Within DFT-PBE, 15R-ZnS is found to have a volume of 20.6 Å³ per atom. When it is measured, the volume is 19.85 Å³/atom (15-layer polytype, diffraction).
Within DFT (LDA), shandite Co<sub>3</sub>Sn<sub>2</sub>S<sub>2</sub> (biaxial ε<sub>∥</sub> = -1%, (11-20) plane) is found to have a volume of 14.5 Å³ per atom. In the lab, unstrained Co3Sn2S2 (R-3m) shows a volume of 15.54 Å³/atom (diffraction).
VMoC<sub>2</sub> [P4/mmm, tetragonal] was studied in PET-OMAD-S (machine-learned potential), where its volume equals 9.5 Å³ per atom.
Within r2SCAN+rVV10, TaW<sub>2</sub>MoS<sub>8</sub> [Pmm2, orthorhombic] (under uniaxial strain of -1% in the [100] direction) is found to have a volume of 18.3 Å³ per atom.